Computed values

## TlPS3 in Immm, on the lattice of CsPS3
SCAN+rVV10 results
calculated minimum direct band gap: 2.171 eV

## LaEr2In3 in P4/mmm
GGA-PBEsol results
mass per unit volume: 8.389 g/cm^3
average nearest-neighbor distance: 3.246 Å
cell parameter a: 3.738 Å
c-axis length: 11.59 Å
average distance from the Er site to its 8 nearest neighbors: 3.220 Å

## AcLaTl2Se2S2 in P2/m, +0.75% shear strain between [010] and [100]
HSE12 results
calculated energy gap: 2.78 eV

## Ba2PdO4 in Cmmm
MACE-MPA-0 (machine-learned potential) results
remark: without LO-TO splitting
ω_max(Γ): 442 1/cm

## CoAuCu in P3m1, +3% biaxial strain in the (11-20) plane
HISS results
calculated energy gap: 0.00 eV

## Mo2Ti3Mn in R-3m
HSEsol results
elastic stiffness constant C44: 84.83 GPa
Poisson's ratio (Voigt–Reuss–Hill average): 0.298
longitudinal wave speed cL in a polycrystal: 6.471 km s⁻¹
transverse sound velocity vt of the polycrystalline aggregate: 3.473 km s⁻¹
θD from the mean sound velocity: 471.1 K

## RuIrCuAl3 in P2/m
GGA-PBEsol results
E_f: -0.39 eV per atom

## ordered In0.5Al0.5P0.5Sb0.5 in Pmc2_1
r²SCAN results
mh* (harmonic average over directions): 0.225 m₀
highest Gamma-point phonon wavenumber of the calculated cell: 424.7 1/cm

## Li3Lu3Zn2Ag in P-62m
HSE results
E_f: -0.17 eV per atom

## α-SnS in Pnma, at 2 GPa
optB88-vdW results
volume per atom: 23.8 Å³ per atom
lab value: SnS (Pnma) at ambient pressure: volume 24.54 Å³/atom (diffraction)

## Sc2CoAg in P4/mmm, at 3 GPa
HSE results
volume per atom: 17.7 Å³ per atom

## stannite Cu2CdSiTe4 in I-42m
HSE results
calculated energy gap: 1.28 eV

## As2O3 in P31c
r²SCAN results
remark: without LO-TO splitting
ω_max(Γ): 778 1/cm
lab value: As2O3 (P21/c): highest zone-centre phonon 814 cm⁻¹ (Raman)

## ordered Cd0.5Zn0.5Au in P4/mmm
AM05 results
DOS within ~0.2 eV of EF: 0.237 states/eV per atom
Fermi-surface average of vF: 13.48 10⁵ m/s

## SnGeBi2Te5 in R3m, +1.6% uniaxial strain along [1-100]
rVV10 results
remark: without LO-TO splitting
ω_max(Γ): 159 1/cm

## CdAlGaSe2Te2 in C2
DFT-LDA results
mh* (harmonic average over directions): 0.283 m₀

## ordered AlAs0.2Sb0.8 in R3m
optB88-vdW results
calculated minimum direct band gap: 0.529 eV

## BaSrPdGa in R3m
r²SCAN results
remark: doubtful
ωp ∥ c: 2.398 eV
ρλ product along [001]: 26.37 10⁻¹⁶ Ω m²

## Mg6CuAg in I4/mmm
r²SCAN results
E_f: -0.05 eV per atom

## MgMnNi2C in P4/mmm
PET-OMat-S (machine-learned potential) results
remark: not the ground state
Voigt–Reuss–Hill shear modulus: 88.93 GPa
Young's modulus E in the Hill approximation: 224.0 GPa
elastic stiffness constant C11: 285.9 GPa
elastic stiffness constant C12: 79.42 GPa
elastic stiffness constant C13: 68.60 GPa
elastic stiffness constant C33: 403.1 GPa

## Fe2BiSbO8 in Immm, +2.4% uniaxial strain along [100]
HSE results
calculated minimum direct band gap: 2.058 eV
largest single-site spin moment (m_max): 4.213 μB
total energy per atom referenced to zero strain: 6.107 meV/atom
uniaxial normal stress (compression negative): 7.016 GPa

## Lu2Hf2O7 in C2/m
GGA-PBEsol results
remark: without LO-TO splitting
ω_max(Γ): 870 1/cm

## Ta2AlCo5 in C222, +1.2% uniaxial strain along [100]
GGA-PBEsol results
remark: without LO-TO splitting
ω_max(Γ): 387 1/cm

## In3Ga2Tl2P7 in R3m
r²SCAN results
min. optical phonon freq. at Γ (imag. as negative): 26.61 1/cm